Compound & Space group & Case & Method & Remark & Calculated bandgap [eV] & observed \\
\hline
W$_2$PtCo$_2$Si$_4$ & #156 & - & optB86b-vdW & - & 0.00 & - \\
TaRuCoGa & #216 & +1% (111) biaxial strain & HSE06 & - & 0.00 & - \\
CGe$_2$Si$_5$ & #25 & - & GFN1-xTB (tight binding) & doubtful: so small a gap may close between the k-points & 0.03 & - \\
ordered Hf$_{0.25}$Zr$_{0.5}$Ti$_{0.25}$Te$_2$ & #10 & at a pressure of 4 GPa & HSE06+D3(BJ) & - & 0.00 & - \\
Cu2CdSiS2Se2 & C2 & +0.75% shear strain between [100] and [010] & PBE0 & - & 2.56 & - \\
ordered ZrSe$_{1.2}$Te$_{0.8}$ & #164 & (0001) biaxial strain, ε$_∥$ = +1%, ε$_⊥$ = 0 & HSE06 & - & 0.00 & - \\
HfPo & F-43m & - & PBEsol+SOC & - & 0.00 & - \\
C$_4$H$_6$N$_4$O$_3$S$_2$ & #2 & - & LDA & - & 3.29 & - \\
SnO & #64 & - & rev-vdW-DF2 & - & 1.33 & SnO (P4/nmm): band gap = 0.7 eV (indirect, approximate) \\
In$_2$AgAu$_3$Sn$_3$ & #156 & - & HSE06 & - & 0.00 & - \\
HfRh4Ag2Si & P4/mmm & on the lattice of HfRh4Zn2Si & HSEsol+SOC & - & 0.00 & - \\
Al$_6$As$_5$Sb & #156 & - & HSE06 & - & 1.22 & - \\
SbIn$_3$O$_6$ & #11 & - & HSE06 & - & 1.93 & - \\
ordered In$_{0.75}$Ga$_{0.25}$As & #139 & +1.6% (001) biaxial strain & PBEsol & - & 0.00 & unstrained In0.75Ga0.25As (alloy, F-43m): band gap = 0.57 eV (12 K, band-to-band photoluminescence peak) \\
ZnAlSbSe & #160 & - & HSE06 & - & 0.95 & - \\
ScRh$_2$PtB & #123 & at the lattice parameters of ScRh$_2$NiB & PBEsol & - & 0.00 & - \\
beta-WB & Cmcm & +1.6% uniaxial strain along [010] & HSE06 & - & 0.00 & unstrained WB (Cmcm): band gap = 0 eV (a metal, no gap) \\
Cr4CoNiB4 & Pmmm & +2% biaxial strain in the (100) plane & PBEsol+DMFT & - & 0.00 & - \\
TaCo$_2$ & #227 & +1.5% (001) biaxial strain & HSE06 & - & 0.00 & - \\
MgSe$_2$ & #15 & - & HSE06 & doubtful & 0.68 & - \\
KCu$_2$AsO$_4$ & #23 & - & PBEsol+U+D3(BJ) & - & 0.42 & - \\
HfVMo$_2$N$_2$ & #38 & - & LDA & - & 0.00 & - \\
RuPtAl$_2$ & #123 & - & HSE12s & - & 0.00 & - \\
Mg2HgZnSe4 & R3m & - & HSE06 & - & 1.54 & - \\
MnNi$_7$ & #229 & - & HSE06 & - & 0.00 & - \\
GaScN2 & P-3m1 & - & HSE06+D3 & - & 3.19 & - \\
Cr3Si-type Nb$_3$Al & - & at a pressure of 1.5 GPa & HISS & - & 0.00 & Nb3Al (Pm-3n) at ambient pressure: band gap = 0 eV (a metal, no gap) \\
RbLiHgTe$_2$ & #119 & - & HSE06 & - & 1.41 & - \\
Mg$_5$BeNiSe$_8$ & #71 & - & TASK & - & 0.31 & - \\
NaNCO & #160 & +1.2% (0001) biaxial strain & HSE06 & - & 5.85 & - \\
Rb$_3$NbO$_4$ & #121 & +4.5% (100) biaxial strain & DD-r2SCANH & - & 6.64 & - \\
Co$_2$PtNi & #123 & -0.8% (001) biaxial strain & OFR2 & - & 0.00 & - \\